1. rhombohedral MoNbSe4 [R3m, rhombohedral]: rev-vdW-DF2 volume per atom 21.1 A^3/atom
2. Au4Al4TeSe7 [Pm]: DFT-PBEsol calculated lowest direct bandgap 1.760 eV
3. orthorhombic CoFe7 [Pmmm, orthorhombic]: PET-OMat-S (machine-learned potential) heat of formation -0.02 eV atom⁻¹
4. tetragonal AlMoGe [I4mm, tetragonal]: DFT-HSE06 (remark: without LO-TO splitting) top zone-centre optical mode 335 cm-1
5. tetragonal SnPt6Ta [P4/mmm, tetragonal]: MACE-MPA-0 (machine-learned potential) lowest zone-center optical phonon frequency (negative if imaginary) 56.94 cm-1
6. monoclinic PtIr6 [C2/m, monoclinic]: DFT-PBEsol (remark: without LO-TO splitting) top zone-centre optical mode 189 cm-1
7. orthorhombic As2Sb2Se3Te3 [Imm2, orthorhombic]: DFT-r2SCAN heat of formation 0.09 eV atom⁻¹
8. trigonal FeCsO6I [P312, trigonal], under an applied pressure of 5 GPa: DFT-r2SCAN volume per atom 15.4 A^3/atom
9. orthorhombic-I zirconia, ε_biax = +0.8% in the (001) plane: PET-OMAD-S (machine-learned potential) volume per atom 11.2 A^3/atom; vs measured: unstrained ZrO2 (P21/c): volume = 11.72 Å³/atom (diffraction)
10. orthorhombic Zn4CoMn [Immm, orthorhombic]: HSE12 density of states within about 0.2 eV of the Fermi energy 0.203 states/eV per atom, spin polarization near the Fermi level -18.55 %, maximum local spin moment 4.328 μ_B
11. hexagonal lanthanum oxysulfide, ε_biax = +4.5% in the (0001) plane, all other strains zero: MACE-MPA-0 (machine-learned potential) lowest zone-center optical phonon frequency (negative if imaginary) 75.91 cm-1
12. TiSe2 [P63/mmc]: RPA@r2SCAN heat of formation -1.08 eV atom⁻¹
13. Hf9Ta2NbO3 [P-3m1], -0.75% uniaxial strain along [0001]: DFT-PBEsol density of states within about 0.4 eV of the Fermi energy 0.667 states/eV per atom, strain energy Es 0.875 meV/atom, uniaxial tensile stress (negative in compression) -1.987 GPa
14. MgZn3Se2Te2 [P3m1]: PET-OMat-S (machine-learned potential) heat of formation -0.64 eV atom⁻¹
15. orthorhombic PdTiGe [Pnma, orthorhombic], uniaxial [001] strain of +0.5%: DFT-PBEsol (remark: doubtful: the average over energy may be far from the value at the Fermi level itself, and can even change the other way) density of states within about 0.4 eV of the Fermi energy 0.473 states/eV per atom
16. monoclinic AlGaBSb3 [Cm, monoclinic], ordered P1 structure with 57% unlike-atom pairs: DFT-HSE06 relative energy vs. Cm ordering 27.78 meV/atom
17. monoclinic Ga2SSe2 [Cc, monoclinic]: TPSSh calculated electronic band gap 2.44 eV
18. monoclinic C8H6Se2 [P2_1/c, monoclinic]: HSE06+D3(BJ) calculated lowest direct bandgap 3.302 eV
19. cubic CoV [Pm-3m, cubic], uniaxial [111] strain of +1.5%: WC magnetic moment per atom 0.91 μ_B/atom
20. cubic InCuPd4 [F-43m, cubic]: MS-PBEl calculated electronic band gap 0.00 eV
21. tetragonal PdPtCo2 [P4/mmm, tetragonal], uniaxial [001] strain of -0.5%: DFT-PBEsol density of states within about 0.2 eV of the Fermi energy 1.178 states/eV per atom, spin polarization near the Fermi level -70.70 %, maximum local spin moment 1.881 μ_B, orbital moment m_orb of the most strongly magnetic element 0.099 μ_B, uniaxial tensile stress (negative in compression) -1.081 GPa
22. BaAl2ZrO6 [R32]: DFT-PBEsol calculated electronic band gap 3.09 eV
23. trigonal Hg2CdMgSe4 [P3m1, trigonal], ordered P3m1 structure with 30% unlike-atom pairs: PET-OMat-S (machine-learned potential) single-crystal elastic constant C44 13.41 GPa, Γ-point frequency of the computational cell's topmost phonon branch 276.0 cm-1, energy relative to the P3m1 ordering with 20% unlike pairs 2.153 meV/atom, Voigt-Reuss-Hill Poisson ratio ν_VRH 0.345, isotropic aggregate VP 3.248 km/s, transverse elastic wave velocity in the polycrystal 1.580 km/s
24. monoclinic C4H8CuN2O4 [P2_1/c, monoclinic]: HSE06+D3 unit-cell parameter a 9.395 Å, lattice constant b 5.077 Å, cell length c 14.07 Å, D_calc 2.238 g cm⁻³, average nearest-neighbor distance 1.164 Å, lattice parameter β (conventional cell) 110.6 °; vs measured: a = 9.427 Å (single crystal, 298 K, single-crystal X-ray diffraction, on the paper's own axes)